First-principles data

1. cubic BaZrO3 in Pm-3m: rev-vdW-DF2 mean atomic volume 15.0 Å³ per atom [experimental value: volume = 14.73 Å³/atom (diffraction)]
2. gallium lead silicide Ga4PbSi in R3m, no. 160, ε_[0001] = -2%, uniaxial: GGA-PBEsol mean atomic volume 20.7 Å³ per atom
3. rock-salt indium monophosphide: PBEsol+D3 mean atomic volume 19.8 Å³ per atom [experimental value: InP (F-43m): volume = 25.03 Å³/atom (diffraction)]
4. LiBO2 in P21/c, -0.75% uniaxial strain along [001]: SevenNet-l3i5 (machine-learned potential) mean atomic volume 9.9 Å³ per atom [experimental value: unstrained LiBO2 (P21/c): volume = 9.26 Å³/atom (diffraction)]
5. intermetallic LiMg3 in Fm-3m, no. 225: AM05 mean atomic volume 21.4 Å³ per atom
6. Hg2GeSe4 in I-4, no. 82: LDA mean atomic volume 25.2 Å³ per atom [experimental value: volume = 25.87 Å³/atom (150 K, diffraction)]
7. intermetallic Cu2NiSn in Amm2, no. 38, ε_[100] = +0.75%, uniaxial: GGA-PBEsol mean atomic volume 13.3 Å³ per atom [experimental value: unstrained Cu2NiSn (Fm-3m): volume = 13.26 Å³/atom (diffraction)]
8. bismuth iron oxide in R3c, no. 161, (10-10)-plane biaxial strain: +1%: SevenNet-l3i5 (machine-learned potential) mean atomic volume 13.1 Å³ per atom [experimental value: unstrained BiFeO3 (R3c): volume = 12.48 Å³/atom (diffraction)]
9. hafnium titanium zirconium oxide HfTiZr2O8 in I-42m, no. 121, (001)-plane biaxial strain: +0.75%: r²SCAN mean atomic volume 11.1 Å³ per atom
10. wurtzite AlSb in P63mc, -0.75% biaxial strain in the (0001) plane: MACE-MPA-0+D3(BJ) (machine-learned potential) mean atomic volume 28.7 Å³ per atom [experimental value: unstrained AlSb (F-43m): volume = 28.86 Å³/atom (diffraction)]
11. WMo in Cmmm, +1.6% uniaxial strain along [001]: GGA-PBE mean atomic volume 16.1 Å³ per atom
12. intermetallic Ag4CuAl5 in P-6m2, no. 187: GGA-PBEsol mean atomic volume 15.6 Å³ per atom